First-principles data

Formula & Space group & Case & experiment & Method & Remark & Result \\
\hline
tetragonal yttrium nickel borocarbide (YNi$_2$B$_2$C) & I4/mmm, #139 & uniaxial [001] strain of -2% & - & DFT-PBEsol & - & atomic volume 10 Å3/atom \\
hexagonal In$_2$ZnGeO$_6$ & P$\bar{6}$m2, #187 & under an applied pressure of 16 GPa & - & MACE-MPA-0 (machine-learned potential) & - & atomic volume 11 Å3/atom \\
CuO & F-43m & at 1 GPa & - & MACE-MPA-0 (machine-learned potential) & - & enthalpy relative to the P63/mmc phase -83.22 meV per atom \\
Ag2PbTiO4 & I-4m2 & - & - & DFT-r2SCAN & - & mean density of states in a window of roughly ±0.2 eV centred on E$_F$ 0.226 states/eV per atom; spin polarisation in the vicinity of the Fermi level 71.12 %; largest on-site spin moment 0.198 μB \\
cubic potassium hexachlorotellurate (K$_2$TeCl$_6$) & Fm$\bar{3}$m, #225 & under an applied pressure of 1 GPa & - & DFT-r2SCAN & - & calculated minimum direct band gap 2.898 eV \\
tetragonal NbAlPb$_2$O$_6$ & P4/mmm, #123 & (100) biaxial strain, ε = +2% & - & DFT-PBE & - & strain energy per atom 8.796 meV per atom; mean in-plane normal stress in the tension-positive convention 5.701 GPa \\
monoclinic VHfO$_4$ & Pc, #7 & - & - & DFT-PBEsol & - & enthalpy of formation -3.0 eV per atom \\
monoclinic Zn$_2$CdO$_3$ & Cm, #8 & +3% [100] uniaxial strain, lateral dimensions fixed & - & HSE06@PBE & - & calculated band gap E$_g$ 1.7 eV \\
Cr3Nb3Si2 & R32 & - & - & DFT-PBEsol & - & mean density of states in a window of roughly ±0.2 eV centred on E$_F$ 0.520 states/eV per atom \\
B2NP & P3m1 & +3% uniaxial strain along [0001], other dimensions held & - & DFT-r2SCAN & - & strain energy per atom 15.42 meV per atom; uniaxial tensile stress (negative in compression) 18.27 GPa \\
zinc-blende GaAs & F-43m & +3% shear strain between [110] and [001] & unstrained GaAs (zincblende, F-43m): electron mass 0.068 m_e & DFT-PBEsol & - & conduction-band effective mass 0.03 m_0 \\
ScGeBiSe$_4$ & - & nanosheet & - & GLLB-SC & - & directionally averaged hole effective mass (harmonic mean) 0.495 m_0 \\
trigonal PtRhRu$_2$ & P3m1, #156 & -3.6% [1$\bar{1}$00] uniaxial strain, lateral dimensions fixed & - & SevenNet-0 (machine-learned potential) & - & strain energy per atom 21.52 meV per atom; uniaxial tensile stress (negative in compression) -13.65 GPa \\
tetragonal tantala (Ta$_2$O$_5$) & I4/mmm, #139 & - & Ta2O5 (phase not stated): band gap 3.9 eV & DFT (LDA) & - & calculated band gap E$_g$ 1.5 eV \\
orthorhombic Cu$_5$Cd$_3$O$_8$ & Imm2, #44 & in the unit cell of Cd$_3$Sn$_5$O$_8$ & - & DFT (LDA) & - & net spin moment 0.0 μ_B/atom \\
macedonite (PTO) & - & (110) biaxial strain, ε = +3% & unstrained PbTiO3 (P4mm): volume 12.67 Å³/atom (158 K, diffraction) & PET-MAD-S 1.6 (machine-learned potential) & - & atomic volume 14 Å3/atom \\
diamond (carbon) & - & (001) biaxial strain, ε = +3% & - & DFT (LDA) & - & lowest optical phonon frequency at Γ (imaginary shown as negative) 1254 cm-1 \\
trigonal ordered Hf$_{0.5}$Zr$_{0.5}$Se$_{1.5}$Te$_{0.5}$ & P3m1, #156 & -1.5% (0001) biaxial strain, out-of-plane dimension fixed & - & r2SCAN+D3(BJ) & - & mean density of states in a window of roughly ±0.2 eV centred on E$_F$ 0.162 states/eV per atom \\
orthorhombic bromine trifluoride (BrF$_3$) & Cmc2$_1$, #36 & - & - & HSE06@PBE & - & calculated band gap E$_g$ 3.8 eV \\
trigonal ordered In$_{0.25}$Ga$_{0.75}$Te$_{0.5}$Se$_{0.5}$ & P3m1, #156 & (0001) biaxial strain, ε = -3% & - & revPBE+D3(BJ) & doubtful: the gap is so narrow that the bands may be crossed or inverted & calculated band gap E$_g$ 0.1 eV \\
orthorhombic ordered NiGe$_{0.5}$Si$_{0.5}$ & Pmm2, #25 & uniaxial [100] strain of +1.5% & - & DFT-PBEsol & - & calculated band gap E$_g$ 0.0 eV \\
BaCaTi2O6 & Amm2 & - & - & rigid-ion Morse (force field) & doubtful & atomic volume 12 Å3/atom \\
W2MoVS8 & Pmm2 & - & - & PBE+D3(BJ) & - & mean density of states in a window of roughly ±0.4 eV centred on E$_F$ 0.236 states/eV per atom \\
A-site-ordered spinel Cr$_4$GaCuS$_8$ & - & uniaxial [111] strain of +1% & - & DFT-PBE & doubtful & mean density of states in a window of roughly ±0.4 eV centred on E$_F$ 0.110 states/eV per atom; spin polarisation in the vicinity of the Fermi level 41.55 %; uniaxial tensile stress (negative in compression) 1.298 GPa \\